How well do first-principles methods describe defect chalcopyrite MnGa2Se4?

### Lattice constant c
| source | value | notes |
|---|---|---|
| r²SCAN | 10.85 Å | calculated |
| HSE | 10.85 Å | calculated |
| GGA-PBEsol | 10.81 Å | calculated |
| lab | 10.761 Å | defect chalcopyrite |
| lab | 10.76 Å | diffraction |

### Curie-Weiss temperature
| source | value | notes |
|---|---|---|
| r2SCAN linear response | -40 K | calculated |
| r²SCAN | -39 K | calculated |
| lab | -23 K | give or take 2, by magnetic susceptibility, on a powder |

### Band gap
| source | value | notes |
|---|---|---|
| TPSS | 1.10 eV | calculated |
| mBJ | 1.97 eV | calculated |
| GGA-PBE | 1.24 eV | calculated |
| GW (G₀W₀@r2SCAN) | 3.05 eV | calculated |
| r2SCANh | 2.20 eV | calculated |
| r²SCAN | 2.06 eV | calculated |
| N12 | 0.47 eV | calculated |
| LDA | 0.55 eV | calculated |
| r2SCAN+rVV10 | 2.08 eV | calculated |
| PBEsol+SOC | 0.86 eV | calculated |
| GGA-PBEsol | 0.63 eV | calculated |
| WC | 0.64 eV | calculated |
| HSE | 2.70 eV | calculated |
| PBEsol+DMFT | 2.02 eV | calculated |
| lab | 2.67 eV | defective chalcopyrite, single crystal, 0 K, temperature-dependent optical absorption |
| lab | 2.5 eV | optical gap, at 298 K, from a Tauc plot of absorption, on a single crystal |

### Lattice constant a
| source | value | notes |
|---|---|---|
| GGA-PBEsol | 5.588 Å | calculated |
| r²SCAN | 5.701 Å | calculated |
| HSE | 5.744 Å | calculated |
| lab | 5.676 Å | diffraction |

### Bulk modulus
| source | value | notes |
|---|---|---|
| r²SCAN | 39 GPa | calculated |
| r2SCAN+rVV10 | 42 GPa | calculated |
| lab | 44 GPa | low-pressure tetragonal phase, high-pressure X-ray diffraction |

### Highest zone-center phonon (calculated without LO-TO splitting)
| source | value | notes |
|---|---|---|
| LDA | 255 cm⁻¹ | calculated |
| HSE | 249.4 cm⁻¹ | calculated |
| GGA-PBEsol | 245.1 cm⁻¹ | calculated |
| PET-OMat-S (machine-learned potential) | 230.7 cm⁻¹ | calculated |
| r²SCAN | 247 cm⁻¹ | calculated |
| r2SCAN+rVV10 | 252 cm⁻¹ | calculated |
| B3LYP | 236 cm⁻¹ | calculated |
| lab | 255.3 cm⁻¹ | single crystal, 295 K, polarised Raman |